1. Sn5Ba (P6/mmm): HSE06+D3 unit-cell parameter a 5.239 Å, c 6.996 Å; vs experiment: a = 5.368, c = 7.097 Å (hexagonal, AlB2-derived variant, 300 K, powder x-ray diffraction with Si internal standard)
2. TaPbSe2 (P-6m2): RPBE unit-cell parameter a 3.516 Å, c 9.622 Å; vs experiment: a = 3.447, c = 9.353 Å (295 K, powder X-ray diffraction)
3. TbPO4 (I41/amd): HSE06+D3 (remark: the highest polar mode's) long-wavelength transverse optical (TO) phonon frequency 1089 1/cm
4. pyrite-type ruthenium disulfide: optB86b-vdW calculated Eg^dir 0.77 eV; vs experiment: smallest direct gap = 1.85 eV
5. CdI2-type magnesium iodide: B3LYP (remark: it relaxed far from the starting structure) unit-cell parameter a 4.264 Å, c 11.267 Å; vs experiment: a = 4.14 Å (CdI2 type)
6. Cs2ZnGe3Se8 (P212121): RPBE (remark: it relaxed far from the starting structure) calculated Eg^dir 1.51 eV; vs experiment: band gap = 2.31 eV (orthorhombic)
7. Rh2O3 (R-3c): PBE0 unit-cell parameter a 5.105 Å, c 13.843 Å; vs experiment: a = 5.11, c = 13.82 Å (corundum type)
8. CeIr2 (Fd-3m): MS2 heat of formation -0.72 eV/atom
9. lithium metagermanate (Cmc21), on the r2SCAN structure: PBEsol (remark: on the structure from r²SCAN, of the electrons alone, at long wavelengths) RI 1.75, optical anisotropy Δn 0.0445; vs experiment: refractive index = 1.73 (orthorhombic, at 589 nm)
10. monoclinic germanium phosphide, on the r2SCAN+rVV10 structure: PBE0 (remark: it relaxed far from the starting structure) calculated Eg^dir 1.93 eV; vs experiment: band gap = 0.9 eV
11. B2 thallium bromide: r2SCAN+D3 NAC-corrected ω_max at Γ 112 1/cm, zone-centre longitudinal optic mode frequency 112 1/cm; vs experiment: zone-centre LO phonon = 101 cm⁻¹ (infrared reflectivity oscillator fit)
12. Ba2B6O13H4 (P21): BLYP unit-cell parameter a 7.049 Å, unit cell dimension b 8.870 Å, c 8.715 Å, beta 101.01 °
13. thorium oxytelluride (P4/nmm), on the r2SCAN structure: an optimally tuned hybrid with spin-orbit coupling (remark: it relaxed far from the starting structure) calculated energy gap 1.35 eV; vs experiment: optical gap = 1.45 eV (at an unstated temperature, by optical absorption, on a single crystal)
14. B20 CoSi (P213): r2SCANh total magnetic moment per atom 0.00 μB/atom
15. orthorhombic lanthanum gallate: r²SCAN electronic contribution to the dielectric constant 4.63
16. zircon-type yttrium arsenate (I41/amd): r2SCAN+D3 V/N 13.0 Å³/atom; vs experiment: volume = 12.40 Å³/atom (diffraction)
17. orthorhombic lithium borohydride: r²SCAN cohesive energy 3.23 eV/atom
18. dicobalt boride (I4/mcm): rVV10 spin magnetic moment μS on the cobalt atom 1.04 Bohr magnetons; vs experiment: ordered moment = 0.8 μB (tetragonal CuAl2-type, for Co)
19. Fe4O5 (Cmcm): RPBE compression modulus 159 GPa; vs experiment: bulk modulus = 188 GPa (high-pressure Fe4O5, powder, 300 K, synchrotron XRD in diamond-anvil cell)
20. orthorhombic silicon phosphide (Cmc21): revPBE+D3 calculated energy gap 0.80 eV; vs experiment: band gap = 1.71 eV
21. Ta2Mn3O8 (I41/a): MS2 V/N 11.8 Å³/atom; vs experiment: volume = 11.81 Å³/atom (100 K, diffraction)
22. nickel orthosilicate spinel: vdW-DF2 calculated Eg^dir 1.39 eV
23. Al (Fm-3m): HSE06 V/N 16.2 Å³/atom; vs experiment: volume = 16.60 Å³/atom (diffraction)
24. molybdenum sesquisulfide (P21/m): r2SCAN+rVV10 unit-cell parameter a 6.107 Å, unit cell dimension b 3.196 Å, c 8.648 Å, beta 102.53 °